Calculated properties

| Compound | Space group | Case | Functional | Remark | Calculated band gap [eV] | measured |
|---|---|---|---|---|---|---|
| vacancy-ordered double perovskite Cs2HfI6 | - | +3% (110) biaxial strain | RPBE | - | 2.40 | - |
| Mo1 N1 Si1 Ta1 | R3m, #160 | under 1.5 GPa pressure | SCAN | - | 0.00 | - |
| Mg1 O1 | - | +4.5% biaxial strain in (111), no Poisson relaxation | GW (G0W0 from PBE) | - | 5.93 | unstrained Mg1 O1 (Fm-3m): band gap = 7.8 eV (direct) |
| K1 O3 Ta1 | Pm-3m, #221 | -1.5% axial strain in the [111] direction | rVV10 | - | 2.12 | unstrained K1 O3 Ta1 (Pm-3m): band gap = 3.5 eV (powder, diffuse reflectance) |
| K2 Nb1 O6 Ta1 | P4/mmm, #123 | - | GW (G0W0 from PBE) | - | 2.69 | KTa0.5Nb0.5O3 (alloy): band gap = 3.6 eV |
| La2NCl3 | Ibam | +1% biaxial strain in the (001) plane | HSE06@PBE | - | 4.76 | - |
| As2 Au1 Co1 | P-3m1, #164 | +3% (10-10) biaxial strain | WC | - | 0.00 | - |
| HfTaS2Se2 | P3m1 | - | PBE+D3(BJ) | - | 0.00 | - |
| Hf1 O4 Zr1 | P-3m1, #164 | applied [1-100]–[11-20] shear of +2.25% | HSE06@PBE | - | 6.02 | - |
| perovskite-type RbNbO3 | Amm2, #38 | +2% (001) biaxial strain | GW (G0W0 from PBE) | - | 3.52 | - |
| Co1 Si1 V1 | F-43m, #216 | +3% biaxial strain in (001), no Poisson relaxation | GW (G0W0 from PBE) | - | 0.71 | - |
| Mn1 S2 Zn1 | Cm, #8 | +1.5% biaxial strain in (001), no Poisson relaxation | PBE | - | 1.52 | - |
| rutile TiO2 | P4_2/mnm, #136 | - | PBE0 | - | 4.09 | band gap = 3.0 eV (rutile) |
| MgAl2S2Se2 | R-3m | -1.6% biaxial strain in the (0001) plane | HSE06 | - | 3.27 | - |
| Ag5FCl4 | I4/mmm | +3% biaxial strain in the (100) plane, other dimensions held | LDA | doubtful: the gap is so narrow that the bands may be crossed or inverted | 0.04 | - |
| ZrPtSi4 | Amm2 | at 3 GPa | WC | - | 0.00 | - |
| L12 Pt3Mn | Pm-3m, #221 | without spin polarization | r2SCAN | - | 0.00 | - |
| Cd3 S1 Se2 | R3, #146 | - | HSE06@PBE | - | 1.51 | - |
| I2 O1 Sr2 | Ibam, #72 | +1% biaxial strain in (100), no Poisson relaxation | HSE06@PBE | doubtful: the step to a band edge, which was taken from another method's bands, may not hold here | 4.29 | - |
| C3 Pb1 Si2 | P3m1, #156 | - | HSE06 | - | 1.28 | - |
| S3 Se1 Sn2 | Imm2, #44 | +1.2% axial strain in the [100] direction | HSE06@PBE | - | 1.55 | - |
| CaPbHf2O6 | Amm2 | - | GW (G0W0 from PBE) | - | 4.34 | - |
| In1 Li1 O2 | R-3m, #166 | - | PBEsol | - | 2.33 | In1 Li1 O2 (tetragonal, I41/amd): band gap = 4.0 eV (powder, UV-vis diffuse reflectance) |
| PbSnTi2O6 | P4/mmm | - | revPBE | - | 1.31 | - |